Simulation summary

AgAsSe2 (R3m), on the lattice of NaAsSe2 by r²SCAN => calculated energy gap 0.27 eV; vs experimental value: unstrained AgAsSe2 (rocksalt (B1), Fm-3m): band gap = 0.9 eV
Ba2HfZrO6 (P4/mmm), -0.8% biaxial strain in the (001) plane by r²SCAN => calculated energy gap 3.90 eV
Ga2In2TeS3Se2 (P1) by HISS => calculated energy gap 2.62 eV
Hf3Si2 (P4/mbm), (110) biaxial strain, ε∥ = -3%, ε⊥ = 0 by HSE06 => calculated energy gap 0.00 eV
CaPd2Pt2Ag (Imm2) by HSEsol => calculated energy gap 0.00 eV
ZrMo3N2 (Amm2) by HSE06 => calculated energy gap 0.00 eV
Zn2Ba2SiGe (P-6m2) by HSEsol => calculated energy gap 0.00 eV
PtRhAs (F-43m) by HSEsol+SOC => calculated energy gap 0.00 eV
W2Nb5 (R-3m) by HISS => calculated energy gap 0.00 eV
PdNi2AgSn2 (Cmmm) by PBEsol => calculated energy gap 0.00 eV
BC8 silicon, uniaxial strain ∥ [001]: +1.5% by PBEsol => calculated energy gap 0.00 eV; vs experimental value: unstrained Si (Ia-3): band gap = 0.03 eV (far-infrared transmission)
KTaF6 (Fm-3m), on the lattice of RbTaF6 by PBEsol => calculated energy gap 6.49 eV
Y2KF7 (Cmmm) by mBEEF => calculated energy gap 7.27 eV
SnCa3Se4 (Pm-3m) by HSE06 => calculated energy gap 0.53 eV
RbSnAlF6 (P1) by PBEsol => calculated energy gap 4.55 eV
Zr2Hf2O (P-3m1) by mBEEF => calculated energy gap 0.00 eV